First-principles data

crystal & space group & system & method & remark & result & measured \\
\hline
orthorhombic InS & - & - & LDA & - & volume per atom 22 Å^3/atom & volume 23.29 Å³/atom (diffraction) \\
IrRu4 & Cm, No. 8 & -3% [010] uniaxial strain & PBE & - & mean density of states in a window of roughly ±0.2 eV centred on E_F 0.790 states/eV per atom & - \\
Sn2SSe3 & P3m1 & - & LDA & doubtful: it includes the strain energy of another functional's geometry & E_form -0.2 eV per atom & - \\
w-BN & P63mc & -1% uniaxial strain along [1-100] & PET-OMAD-S (machine-learned potential) & - & E_strain 1.600 meV/atom; uniaxial stress (+ tensile, − compressive) -8.682 GPa & - \\
Ni2FeMnP2 & Pmn21, No. 31 & -1% [100] uniaxial strain & PET-OMat-S (machine-learned potential) & - & E_strain 0.551 meV/atom; uniaxial stress (+ tensile, − compressive) -1.579 GPa & - \\
MnCs2S2 & Ibam, No. 72 & +1% [001] uniaxial strain & PET-OMat-S+D3(BJ) (machine-learned potential) & - & E_strain 0.405 meV/atom; uniaxial stress (+ tensile, − compressive) 0.399 GPa & - \\
WTaN2 & Pmm2, No. 25 & - & PBEsol & without LO-TO splitting & top zone-centre optical mode 602 cm-1 & - \\
ordered Sn0.25Ge0.75 & P-4m2, No. 115 & -1% (110) biaxial strain & PBEsol & - & lattice constant a 4.167 Å; lattice parameter c 5.853 Å; D_calc 5.500 g/cm3; mean NN distance 2.518 Å; minimum first-shell distance around Sn 2.606 Å; maximum distance from Sn to its first-shell neighbors 2.606 Å & - \\
SnCo6GeSi & P-6, No. 174 & - & MACE-MPA-0 (machine-learned potential) & - & C44 70.35 GPa; polycrystalline Poisson's ratio ν (Hill average) 0.368; longitudinal acoustic velocity (polycrystalline average) 5.071 km s⁻¹; transverse wave speed c_T in a polycrystalline solid 2.315 km s⁻¹; Debye temperature (elastic) 333.1 K & - \\
TiCr2Ta2C5 & I4/mmm, No. 139 & using the Ta2W2TiC5 cell parameters & r2SCAN & - & mean NN distance 2.111 Å; Cr-site bond length averaged over the 6 nearest neighbours 2.189 Å & - \\
beta-FeB & - & -0.75% (001) biaxial strain & PBE & - & maximum distance from Fe to its first-shell neighbors 2.165 Å; strain perpendicular to the (001) plane 0.601 % & - \\
HgCdSSe & P3m1, No. 156 & - & Stillinger-Weber (force field) & - & volume per atom 26 Å^3/atom & - \\
YGaAl2O6 & Pm & - & RPBE & - & electron effective mass 0.42 m_e & - \\
SnZnMg3Pt3 & Pmm2, No. 25 & - & LDA & - & E_form -0.4 eV per atom & - \\
TaW3S7Se & P3m1, No. 156 & - & PBE+rVV10L & doubtful: it includes the strain energy of another functional's geometry & E_form -0.9 eV per atom & - \\
ZrSi5N8 & Pm, No. 6 & - & HSE06@PBE & - & calculated E_g 4.0 eV & - \\
SnOS & P4/nmm & - & PBEsol & - & calculated E_g 0.0 eV & - \\
MoSeTe & R3m, No. 160 & - & PBE & - & electron effective mass 0.49 m_e & - \\
AgCuO & Cmme & +3.6% uniaxial strain along [001] & PBE & - & volume per atom 16 Å^3/atom & - \\
Ni2LaGe2 & I4/mmm, No. 139 & - & PBEsol & - & mean density of states in a window of roughly ±0.2 eV centred on E_F 0.819 states/eV per atom & - \\
LaInNi2O6 & R3 & - & WC & - & net spin moment 0.1 μB/atom & - \\
MnFe2Rb5O6 & I-42d, No. 122 & - & PBE+U & - & maximum site-projected spin moment 4.330 Bohr magnetons & - \\
MnCuRbS2 & I-4m2, No. 119 & -0.5% (100) biaxial strain & PBEsol & - & electron effective mass 0.85 m_e & - \\
dhcp La & P63/mmc, No. 194 & input structure in space group P63/mmc & rSCAN & doubtful: it includes the strain energy of another functional's geometry & total energy relative to the hexagonal close-packed (A3) phase -32.98 meV/atom & - \\
NiCoFe2 & P2/m, No. 10 & - & MACE-MPA-0 (machine-learned potential) & - & E_form 0.0 eV per atom & - \\
CsCuCl3 & P63/mmc & at 1 GPa & PBE & - & volume per atom 27 Å^3/atom & CsCuCl3 (P6122) at ambient pressure: volume 26.94 Å³/atom (diffraction) \\
SnZrSr2O6 & Pmm2, No. 25 & - & SevenNet-l3i5 (machine-learned potential) & without LO-TO splitting & top zone-centre optical mode 742 cm-1 & - \\
AuCsBr2Cl & Cm, No. 8 & -1% (100) biaxial strain & PBEsol & doubtful: the gap is so narrow that the bands may be inverted & electron effective mass 0.08 m_e & - \\
Zn2MgPAs & P3m1, No. 156 & - & PET-MAD-S 1.6 (machine-learned potential) & - & Hill shear modulus 31.85 GPa; E_VRH 83.27 GPa; C11 136.5 GPa; C12 54.64 GPa; C13 35.45 GPa; C33 126.4 GPa & - \\
In7P6As & R3m, No. 160 & +1.6% biaxial strain in (0001), no Poisson relaxation & PBEsol & - & E_strain 6.156 meV/atom; mean biaxial stress (tension positive) 2.334 GPa & - \\
beta-CuCl & - & - & PBE & - & D_calc 4.110 g/cm3; mean NN distance 2.334 Å; lattice constant a 3.821 Å; lattice parameter c 6.326 Å; Cl-site bond length averaged over the 4 nearest neighbours 2.351 Å & a = 3.91, c = 6.42 Å (high-temperature form, above 412 C); CuCl (γ, zincblende, F-43m): density 4.14 g/cm³ \\
hexagonal BiK3 & P63/mmc, No. 194 & - & revPBE & doubtful: the gap is so narrow that the bands may be crossed or inverted & calculated lowest direct band-gap energy E_dir 0.110 eV & - \\